Computed values

We ran DFT-r2SCAN on IrPtAlSi3 (R3m) and found that its volume is 15.7 Å³ per atom.
When Ag6 O8 Re2 Se1 Te1 (P21, #4) is calculated with HSEsol, the theoretical least direct gap is 2.09 eV, the theoretical band gap with spin-orbit coupling is 1.89 eV, the density is 6.42 g/cm³ and the energy above competing phases is 76 meV/atom.
We ran r2SCAN+rVV10 on V_Se^0 in Mo6 S5 Se3 Th1 (R3, #146) (selenium-rich environment) and found that its formation energy is 3.68 eV.
We ran r2SCAN+rVV10 on TlTe2 (Pnnm) and found that its density is 6.74 g/cm³, its cohesive energy is 2.53 eV/atom and its states at Fermi level is 0.411 per eV per atom.
When SnSi9 (I-4) (start: r²SCAN) is calculated with GW (G0W0 from r2SCAN), the theoretical band gap is 1.25 eV.
We ran DFT-r2SCAN on Ir1 Rh5 Se8 (P2, #3) and found that its shear modulus is 62 GPa.
We ran DFT-HSE06 on Al2 As1 In1 P2 (Cmc21, #36) and found that its theoretical least direct gap is 2.42 eV.
We ran DFT-r2SCAN on Ge5 La3 (Cmcm, #63) and found that its mean energy of a set of vacancies is 0.52 eV.
We ran DFT-HSE06 on YScO3 (Pnma) and found that its static dielectric constant is 26.3. When YScO3 (amorphous) is measured, the static permittivity is 17 (film).
When orthorhombic CdP2 is calculated with r2SCANh, the theoretical band gap is 2.12 eV. In the lab, CdP2 (P43212) shows a band gap of 2.06 eV (single crystal, 300 K).
We ran DFT-r2SCAN on Ir1 Re3 Y2 (R-3m, #166) and found that its bulk modulus is 210 GPa.
When PbLa2S4 (I-42d) is calculated with DFT-HSE06, the theoretical least direct gap is 3.08 eV.
We ran HSE06 with spin-orbit coupling where it matters, over all directions on Al3 Ca1 O7 Sc1 (Cc, #9) and found that its mean electron effective mass is 0.49 electron masses.
When Co1 Pt1(0001) (R-3m, #166) is calculated with DFT-r2SCAN, the work function is 5.23 eV.
When Lu1 Ni1 (Pnma, #62) is calculated with DFT-r2SCAN, the spin polarisation of the current, negative for the minority spin is 0.00 %, the lowest plasma frequency of any direction is 3.05 eV, the highest plasma frequency of any direction is 4.46 eV, the resistivity times mean free path is 14.2 10⁻¹⁶ Ω m², the resistivity times mean free path, along the best axis is 11.1 10⁻¹⁶ Ω m² and the resistivity times mean free path, along the worst axis is 24.0 10⁻¹⁶ Ω m².
When Ag1 Hg3 In1 S4 Te1 (P1, #1) is calculated with r2SCAN+rVV10, the shear modulus is 13 GPa and the Young's modulus is 36 GPa.
We ran DFT-HSE06 on Cs2 H6 K1 Y1 (Fm-3m, #225) and found that its theoretical band gap is 3.90 eV.
When Fe4 Ge7 Hf4 (I4/mmm, #139) is calculated with DFT-r2SCAN, the density is 10.43 g/cm³, the energy above competing phases is 10 meV/atom, the cohesive energy is 5.19 eV/atom and the states at Fermi level is 0.43 per eV per atom.
We ran r2SCAN, with faces that a learned potential relaxed and DFT didn't on Hf8PdZn2Tl2 (I4/mmm) and found that its formation energy of a 5 nm particle, from slabs that a learned potential relaxed and DFT didn't is 0.057 eV per atom.
We ran DFT-r2SCAN on Cd3 Cu1 In1 S5 (P1, #1) and found that its formation energy is -0.73 eV per atom.
When the (100) surface of Li2Ca9Sn3O4 (Cmmm) is calculated with r2SCAN+rVV10, the work function is 3.18 eV.
When CaIrGe3 (I4mm) is calculated with DFT-r2SCAN, the density is 7.67 g/cm³, the energy above competing phases is 1 meV/atom, the cohesive energy is 4.70 eV/atom and the states at Fermi level is 0.32 per eV per atom.
When N2 O1 Sm1 Ta1(100) (P212121, #19) is calculated with the study of adsorption in HSE06 (starting from r2SCAN's structures), the adsorption energy of CO by HSE06 is -1.42 eV.
We ran DFT-r2SCAN on ZrV(BO3)2 (R-3) and found that its net magnetic moment is 0.00 μB per atom.
When half-Heusler TaFeSb is calculated with DFT-r2SCAN, the net magnetic moment is 0.00 μB per atom.
We ran DFT-r2SCAN on Ir8 Na1 O48 Sr15 Ta8 (I-4, #82) and found that its volume is 12.6 Å³ per atom.
We ran r2SCAN+rVV10 on Al2 As8 Ga3 In3 (I-43m, #217) and found that its volume is 24.5 Å³ per atom.
We ran r2SCAN+rVV10 on LiTh2I3 (I4/mmm) (remark: the magnetic order is undecided) and found that its net magnetic moment is 0.09 μB per atom.
We ran DFT-r2SCAN on Ti2CuAl3 (R-3m) and found that its density is 4.40 g/cm³, its energy above competing phases is -6 meV/atom, its cohesive energy is 4.45 eV/atom and its states at Fermi level is 0.40 per eV per atom.
When Ag3Mg8InGa4Se16 (P-4m2) is calculated with HSEsol, the volume is 25.8 Å³ per atom.
We ran r2SCAN+rVV10 on Al1 Ge2 Se6 (C222, #21) and found that its formation energy is -0.41 eV per atom.
When Al2 Hg1 S4 (P-42c, #112) is calculated with DFT-HSE06, the theoretical least direct gap is 3.19 eV.